{"compound": "rhombohedral In4CdP4S", "space_group": "R3m", "system": "+2% biaxial strain in the (0001) plane", "method": "PET-OMat-S (machine-learned potential)", "volume [Å³ per atom]": 27.2}
{"compound": "Cu3In2Sb", "space_group": "Amm2", "method": "r2SCAN", "volume [Å³ per atom]": 18.8}
{"compound": "monoclinic CoPS", "space_group": "P2_1/c", "method": "PET-OMat-S (machine-learned potential)", "volume [Å³ per atom]": 13.6}
{"compound": "hexagonal Ga2La", "space_group": "P6/mmm", "system": "+2% uniaxial strain along [1-100]", "method": "HISS", "volume [Å³ per atom]": 24.1, "experiment": "unstrained Ga2La (P6/mmm): volume = 23.72 Å³/atom (293 K, diffraction)"}